DFT results

- ordered K1.5Li1.5P0.5As0.5 in R3m, Sn atom occupying an As lattice site, 1-in-4 replacement: HSE06 (remark: doubtful) computed maximum gap around the Fermi energy 0.603 eV
- M'-type yttrium orthotantalate, Hf atom occupying a Ta lattice site, 1-in-4 replacement: MS2 computed maximum gap around the Fermi energy 3.988 eV, computed gap between the highest occupied and lowest unoccupied levels 0.062 eV [expt.: YTaO4 (P2/c): optical gap 5.1 eV (at an unstated temperature, from absorption and luminescence, on a powder)]
- CdLi2GeO4 in C222_1, neutral Cd monovacancy, 32-atom host supercell: SCAN computed maximum gap around the Fermi energy 2.310 eV, computed gap between the highest occupied and lowest unoccupied levels 0.000 eV
- ordered YSc1.5In0.5N3 in C2/m: PBE0 computed maximum gap around the Fermi energy 2.308 eV, computed gap between the highest occupied and lowest unoccupied levels 2.308 eV